DFT results

hexagonal In3Pt2Ca3 (P-62m, No. 189) by PET-OMat-S (machine-learned potential) => volume 25.5 Å³ per atom
monoclinic Cu2Li3NaAs2 (Pm, No. 6) by PET-MAD-S 1.6 (machine-learned potential) => volume 17.1 Å³ per atom
ZrIrCo (Imma) by DFT-PBEsol => volume 14.8 Å³ per atom
Sc2FeSiGe (C2/m) by SevenNet-0 (machine-learned potential) => volume 16.7 Å³ per atom
orthorhombic Pt2NiCo2 (Amm2, No. 38) by DFT-r2SCAN => volume 12.8 Å³ per atom
LaInO3 (P63/mmc) by DFT-r2SCAN => volume 15.7 Å³ per atom [experiment: LaInO3 (Pnma): volume 13.97 Å³/atom (295 K, diffraction)]
monoclinic Ni5Si (C2/m, No. 12) by SevenNet-l3i5 (machine-learned potential) => volume 10.7 Å³ per atom
tetragonal ordered PbS0.5Se0.5 (P4/nmm, No. 129) by DFT-HSE06 => volume 28.0 Å³ per atom
tetragonal Mn4TaHf3 (P4/mmm, No. 123) by DFT-r2SCAN (remark: doubtful) => volume 15.4 Å³ per atom
orthorhombic Hf2Mg2SbAs (Cmcm, No. 63) by MS-PBEl => volume 21.5 Å³ per atom
Pt5In2 (Cccm) by DFT-PBEsol => volume 16.8 Å³ per atom
triclinic AlAgSiTe3Se (P1, No. 1) by MACE-MPA-0 (machine-learned potential) => volume 30.3 Å³ per atom